Simulation summary

Formula & Space group & Functional & Calculated band gap [eV] & measured \\
\hline
VInO4 & I-4 & r²SCAN & 3.61 & - \\
ZnCN2 & Fdd2 & r2SCAN+rVV10 & 3.89 & ZnCN2 (I-42d): band gap = 4.32 eV (indirect gap) \\
CuNa2KGe4 & Pmmn & GGA-PBE & 0.70 & - \\
rhombohedral Bi2Te3 & R-3m & HSE & 0.96 & band gap = 0.13 eV (298 K) \\